Simulation summary

fluorite CdF2 (Fm-3m)
functional: rev-vdW-DF2
CBM effective mass: 0.37 m0
expt.: electron mass 0.4 m_e

MgTiCo6C2 (P4/mmm), -1% uniaxial strain along [100]
functional: DFT (r2SCAN)
V/N: 10.3 Å3/atom

TaNbCo3Cu3 (P-6m2), (11-20) in-plane biaxial strain of +2.4%
functional: DFT (r2SCAN)
DOS near E_F (about ±0.2 eV): 0.754 states/eV per atom
strain energy E_s: 15.13 meV atom⁻¹
average in-plane stress (tensile positive): 8.115 GPa

monoclinic zirconia
functional: GW (G₀W₀@PBEsol)
computed energy gap: 5.21 eV
expt.: band gap 5.5 eV